First-principles data

At the GGA-PBE level, monoclinic RuCo5 (#10) shows a lattice parameter a of 4.396 Å, a lattice constant b of 2.529 Å, a lattice parameter c of 6.191 Å, a ρ_calc of 9.547 g/cm3, an avg. NN distance rNN of 2.489 Å and a β (conventional cell) of 90.21 °.
At the RPBE level, tetragonal Nb2HfCN2 (#139) shows a density of electronic states g(E) within roughly 0.2 eV on either side of the Fermi level of 0.426 states/eV per atom.
According to Stillinger-Weber (force field), CdZnTe2 (P-4m2) (remark: without LO-TO splitting) has an ω_max(Γ) of 262 cm^-1.
At the PBE0@PBE level, hexagonal AlB5P6 (#189) (P = 2 GPa) shows a calculated band gap of 1.14 eV.
As measured, SiC (P63mc) has a band gap of 3.3 eV (2H, indirect). According to optB86b-vdW, 2H-SiC (P63mc) (started as wurtzite) has a calculated band gap of 2.29 eV.
According to r2SCAN meta-GGA, orthorhombic ZrWC2 (#25) (under uniaxial strain of -1% in the [001] direction) has a V/N of 11.8 Å3/atom.
According to GGA-PBE, an ultrathin sheet of CoMoS2Se2 (in-plane uniaxial ε = -3%, ⊥ shortest lattice translation) has a density of electronic states g(E) within roughly 0.2 eV on either side of the Fermi level of 0.568 states/eV per atom, a spin polarization around the Fermi energy of 62.22 %, a maximum local spin moment of 0.734 μB, a strain energy Es of 5.439 meV/atom and a uniaxial stress (tension positive) of -1.727 N/m.
According to GGA-PBEsol, trigonal BaSnCO (#156) (P = 4 GPa) has a lattice parameter a of 3.712 Å, a lattice parameter c of 6.458 Å, a ρ_calc of 6.122 g/cm3, an avg. NN distance rNN of 2.198 Å, a minimum first-shell distance around Ba of 2.384 Å and a longest Ba bond length in the first coordination shell of 2.384 Å.
According to GGA-PBEsol, orthorhombic Co3NiTi2 (#38) (constrained to the Co3NiIn2 lattice) has a net magnetic moment μ of 0.34 μB per atom.
According to r2SCAN meta-GGA, orthorhombic SnSi7 (#25) (constrained to the GeSi7 lattice) has a θD from the mean sound velocity of 531.8 K.
According to GGA-PBE, an ultrathin sheet of Sb2OTe2 (+0.75% in-plane biaxial strain) has a direction-averaged hole mass mh (harmonic mean) of 0.479 m_0, a strain energy Es of 0.593 meV/atom and a mean normal membrane stress (tension positive) of 0.289 N/m.
According to GGA-PBEsol, tetragonal Ba2TiSnO6 (#123) (P = 4 GPa) has a lattice parameter a of 4.036 Å, a lattice parameter c of 8.037 Å, a ρ_calc of 6.815 g/cm3, an avg. NN distance rNN of 2.150 Å and an average Sn-site bond length (6 nearest neighbors) of 2.040 Å.
According to GGA-PBEsol, InGa4N4Sb (R3m) has a V/N of 15.0 Å3/atom.
According to GGA-PBEsol, orthorhombic BaTeSe (#69) (-0.5% isotropic strain within the (010) plane) has a lattice parameter a of 8.743 Å, a lattice constant b of 9.592 Å, a lattice parameter c of 9.693 Å, a ρ_calc of 5.620 g/cm3, an avg. NN distance rNN of 2.872 Å and a minimum first-shell distance around Te of 2.754 Å.
According to GGA-PBE, hexagonal HfSiC2 (#186) (remark: without LO-TO splitting) has an ω_max(Γ) of 824 cm^-1.
According to MACE-MPA-0 (machine-learned potential), tetragonal KNaGa2Te4 (#97) (under uniaxial strain of +2% in the [110] direction) has a V/N of 32.1 Å3/atom.
According to GGA-PBE, rhombohedral Ba6SrV10 (#166) has a calculated band gap on the k-point mesh, which may exceed the true gap (0 if below 0.1 eV) of 0.00 eV.
At the GGA-PBE level, t-zirconium dioxide ((001) plane strained biaxially by +2%, remaining dimensions unchanged) shows an avg. NN distance rNN of 2.097 Å, a minimum first-shell distance around Zr of 2.097 Å and a longest Zr bond length in the first coordination shell of 2.097 Å.
At the GGA-PBEsol level, monoclinic HfGe4SiN8 (#12) (remark: doubtful) shows a heat of formation of -0.42 eV/atom.
At the SevenNet-l3i5 (machine-learned potential) level, AlPb2TaO6 (Pmm2) shows a V/N of 12.6 Å3/atom.
According to GGA-PBEsol, tetragonal AgPbAs (#131) (P = 1.5 GPa) has a wavenumber of the lowest-lying optical phonon at the Brillouin zone centre (negative if imaginary) of -64.58 cm^-1.
At the WC level, an ultrathin sheet of NbMoTe4 shows a density of electronic states g(E) within roughly 0.2 eV on either side of the Fermi level of 0.734 states/eV per atom.
According to GGA-PBEsol, an ultrathin sheet of WMoTe4 (+0.5% in-plane biaxial strain) has a calculated band gap of 1.11 eV.
At the HSE06@PBE level, monoclinic NaLiP2Se4 (#8) shows a calculated band gap of 0.45 eV.
According to PET-OMAD-S (machine-learned potential), trigonal In2BSb3 (#164) (+1% isotropic strain within the (11-20) plane) has a strain energy Es of 1.079 meV/atom and an average in-plane normal stress (+ tensile, − compressive) of 0.737 GPa.
According to GGA-PBEsol, NiAl2 (Fm-3m) has a heat of formation of -0.43 eV/atom.
At the rev-vdW-DF2 level, trigonal Ge2SbGaTe5 (#156) ((0001) plane strained biaxially by +1%, remaining dimensions unchanged) shows an avg. NN distance rNN of 2.943 Å, a minimum first-shell distance around Ge of 2.950 Å and a longest Ge bond length in the first coordination shell of 3.019 Å.
According to GGA-PBE, tetragonal TiNb3Co8 (#115) has a heat of formation of -0.20 eV/atom.
As measured, CdS (F-43m) at ambient pressure has a volume of 24.81 Å³/atom (diffraction). At the PET-MAD-S 1.6 (machine-learned potential) level, zinc blende cadmium sulphide (P = 2 GPa) shows a V/N of 24.6 Å3/atom.
According to GGA-PBE, orthorhombic Ru2RhAl3 (#47) (remark: doubtful) has a density of electronic states g(E) within roughly 0.4 eV on either side of the Fermi level of 0.544 states/eV per atom.
According to rVV10, AlBNAs (P3m1) (on the lattice of AlBNP) (remark: doubtful) has a density of electronic states g(E) within roughly 0.2 eV on either side of the Fermi level of 0.219 states/eV per atom.
According to GFN1-xTB (tight binding), monoclinic SnSi11 (#8) (P = 2 GPa) has a V/N of 24.1 Å3/atom.